ordered Cs2AuSb0.5P0.5 (Amm2, #38); r2SCAN+rVV10+SOC; theoretical E_g: 1.02 eV
BeCdO2 (I-42d, #122), ε_[100] = -2%, uniaxial; hybrid DFT (HSE06); theoretical E_g: 2.86 eV
BaCaCdSb2 (Cmc21); hybrid DFT (HSE06); theoretical E_g: 0.81 eV
Hg2Zn4S3Se3 (P3m1, #156), ε_[0001] = -2%, uniaxial; DFT (LDA); theoretical E_g: 0.55 eV
ordered In0.2Ga0.6Al0.2P (Imm2, #44); hybrid DFT (HSE06); theoretical E_g: 2.12 eV
Hf4IrAu (P4/mmm, #123); hybrid DFT (HSE06); theoretical E_g: 0.00 eV
anticotunnite lithium oxide, ε_[010] = +0.5%, uniaxial; hybrid DFT (HSE06); theoretical E_g: 7.46 eV; vs experimental value: unstrained Li2O (Fm-3m): band gap = 8.0 eV
ThCr2Si2-type LaNi2As2, (001) in-plane biaxial strain of -0.75%; DFT (r2SCAN); theoretical E_g: 0.00 eV